DFT results

Task: estimate the HSE06+D3 result for LiNiPO4 in Pnma (remark: D3 may have made this false).
Answer: volume 9.6 Å³/atom
In the lab, it shows a volume of 9.81 Å³/atom (diffraction).

Task: estimate the revPBE+D3 result for α-samarium metal (remark: 4f moments left out).
Answer: spin moment of Sm 0.00 μB
When Sm (R-3m) is measured, the ordered moment is 0.1 μB (rhombohedral, for Sm).

Task: estimate the PBE0 result for InHg7S6Cl5 in P-1.
Answer: volume 27.2 Å³/atom
Experimentally, InHg7S6Cl5 (P-1) has a volume of 25.02 Å³/atom (293 K, diffraction).

Task: estimate the revPBE result for TiRu2Ge in Fm-3m.
Answer: volume 14.2 Å³/atom

Q: What does HSE06+D3 give for bismuth zinc oxyborate (Bi2ZnB2O7) in Pba2?
A: The bulk modulus is 111 GPa.

Q: What does revPBE give for auric chloride (AuCl3) in P21/c (remark: it relaxed far from the starting structure)?
A: The lattice constant a is 8.439 Å, the lattice constant b is 12.941 Å, the lattice constant c is 8.786 Å and the cell angle β is 118.30 degrees.
Experimentally, it has a = 6.57, b = 11.04, c = 6.44 Å (X-ray cell quoted from Acta Cryst. 11, on the paper's own axes).

Task: estimate the revTPSS result for L12 YPd3 in Pm-3m.
Answer: formation energy -0.83 eV/atom
In the lab, it shows a formation enthalpy of -316 kJ/mol (direct synthesis calorimetry).

Q: What does PBE0 give for zinc(II) bromide (ZnBr2) in I41/acd (remark: it relaxed far from the starting structure)?
A: The volume is 35.6 Å³/atom.
Experimentally, it has a volume of 29.42 Å³/atom (diffraction).

Q: What does DFT-HSE06 give for stephanite (Ag5SbS4)?
A: The volume is 22.4 Å³/atom.
As measured, Ag5SbS4 (Cmc21) has a volume of 20.80 Å³/atom (diffraction).

Task: estimate the DFT-r2SCAN result for scheelite-type barium tungsten oxide.
Answer: static dielectric constant 8.7
Experiment gives it a static permittivity of 8.4 (powder, microwave permittivity measurement).

Q: What does vdW-DF2 give for trinickel boride (Ni3B) in Pnma?
A: The lattice constant a is 5.258 Å, the lattice constant b is 6.816 Å and the lattice constant c is 4.530 Å.
In experiments on Ni3B (Pnma), a = 5.222, b = 6.617, c = 4.392 Å (293 K, diffraction, on the paper's own axes).

Task: estimate the DFT-r2SCAN result for NaSb in P21/c.
Answer: calculated least direct gap 0.89 eV
Measurements on it find a band gap of 0.82 eV.

Q: What does DFT-HSE06 give for barium zinc tungstate (Ba2ZnWO6) in Fm-3m?
A: The volume is 13.4 Å³/atom.
In the lab, it shows a volume of 13.37 Å³/atom (diffraction).

Q: What does r2SCAN with spin-orbit coupling, by independent particles and with the shift to HSE06's gap, at long wavelengths give for zinc blende silver monoiodide (based on the r²SCAN-rVV10 crystal structure)?
A: The refractive index is 2.15 and the birefringence is 0.000.
As measured, it has a refractive index of 2.22 (sphalerite, at 589 nm). As measured, AgI (iodyrite, P63mc) has a size of the birefringence of 0.01 (single crystal, at 589 nm).

Task: estimate the DFT-HSE06 result for chalcopyrite cadmium tin diphosphide (based on the r²SCAN-rVV10 crystal structure).
Answer: calculated least direct gap 1.20 eV
When it is measured, the band gap is 1.17 eV (chalcopyrite).

Q: What does r2SCANh give for Ruddlesden-Popper Zr2Ba3S7 in P42/mnm?
A: The formation energy is -2.24 eV/atom.

Task: estimate the optB88-vdW result for half-Heusler SnPtTi.
Answer: volume 20.1 Å³/atom
In the lab, it shows a volume of 19.48 Å³/atom (diffraction).

Q: What does SCAN give for lillianite Bi2Pb3S6?
A: The lattice constant a is 4.102 Å, the lattice constant b is 13.490 Å and the lattice constant c is 20.767 Å.
Experimentally, it has a = 4.09, b = 13.58, c = 20.51 Å (diffraction, on the paper's own axes).

Task: estimate the DFT-HSE06 result for Hg3Cs2S4 in Ibam (based on the r²SCAN-rVV10 crystal structure).
Answer: calculated band gap 2.90 eV
When it is measured, the band gap is 2.8 eV.

Q: What does r2SCAN, corrected for spin-orbit coupling give for ThOSe in P4/nmm?
A: The formation energy is -3.22 eV/atom.

Q: What does vdW-DF3-opt2 give for C15 Fe2Y in Fd-3m?
A: The lattice constant a is 7.177 Å.
In experiments on it, a = 7.36 Å.

Q: What does evGW0 give for calcium diiodide (CaI2) in P-3m1 (based on the r²SCAN-rVV10 crystal structure)?
A: The calculated band gap is 6.47 eV.
Experiment gives it a band gap of 6.0 eV.

Q: What does r2SCAN+D4 give for chalcopyrite zinc tin diphosphide?
A: The static dielectric constant is 12.7.
In the lab, it shows a static permittivity of 10 (chalcopyrite, 300 K).

Q: What does r2SCAN+rVV10, corrected for spin-orbit coupling give for antimonic oxide (Sb2O5) in C2/c?
A: The calculated band gap is 1.41 eV.
Experiment gives Sb2O5 (phase not stated) a band gap of 3.0 eV (anodic passive film on the metal).